DFT results

LiGaSe2 in R3m, shear strain of +3.6% between the [1-100] and [0001] directions by PET-OMAD-S (machine-learned potential) → strain energy 0.944 meV per atom, σ_shear 0.334 GPa
ScTaO4 in P-4m2, at 3 gigapascals by DFT-PBEsol → calculated E_gap 2.54 eV
W3MoSe5Te3 in P3m1 by DFT (LDA) (remark: doubtful: it includes the strain energy of another functional's geometry) → formation energy per atom -0.42 eV atom⁻¹
B2 RuAl, +2.4% [110] uniaxial strain by DFT-PBE → cell volume per atom 13.7 Å^3/atom [measured: unstrained RuAl (Pm-3m): volume = 13.39 Å³/atom (diffraction)]